r²SCAN predicts that Mo3Zn3N (Fd-3m, no. 227) has an elastic shear modulus of 124 GPa and a modulus of elasticity in tension of 316 GPa. r²SCAN predicts that a (1-10)-oriented surface of Mo11OsSi24 (P1, no. 1) has a surface energy γ of 1.75 J/m^2. r²SCAN+rVV10 gives antiperovskite Tb3AlC (remark: 4f levels left out) a theoretical bandgap of 0.00 eV. r²SCAN gives pyrochlore neodymium iridate (NM calculation) a volume of 12.7 Å³/atom. r²SCAN gives Mg6NiO8 (Fm-3m, no. 225) a magnetization M of 0.00 μB per atom. r²SCAN+rVV10 gives BiS2 (C2/m) a shallow-acceptor binding energy (hydrogenic effective-mass model) of 4.4 meV, a hydrogenic acceptor radius of 38.9 Å, a hydrogenic donor binding energy of 4.6 meV, an effective donor Bohr radius a_D of 38.3 Å and an ε_static (point-charge screening) of 42.9. r²SCAN predicts that CaBe2Ge2-type LaNi2As2 has a magnetization M of 0.00 μB per atom. r²SCAN gives a (210)-oriented surface of Ta3Co (Pm-3n, no. 223) a surface energy γ of 2.94 J/m^2. r²SCAN predicts that NaLiAs2S4 (P1, no. 1) has a volume of 21.8 Å³/atom. r²SCAN predicts that CdZr4N3 (P63/mmc, no. 194) has a formation enthalpy of -1.50 eV atom⁻¹. a Pourbaix diagram (r²SCAN+rVV10, with tabulated energies of ions and oxides) gives Ho6RhSb2 (P-62m, no. 189) (pH: 0) an energy above the Pourbaix hull at pH = 0 and E = 0.5 V of 5.27 eV atom⁻¹, a proportion of atoms other than O and H forming aqueous or gaseous species at 0.5 V and pH 0 of 89 % and a Pilling–Bedworth ratio for the O-containing solids formed at pH 0 and 0.5 V of 0.0. r²SCAN predicts that Li5Sr2Pd5 (Pmmm, no. 47) (species: O2) has an exothermicity of the O2 uptake reaction of 11.51 eV per molecule and a gravimetric O2 uptake in the first step of 1.3 %.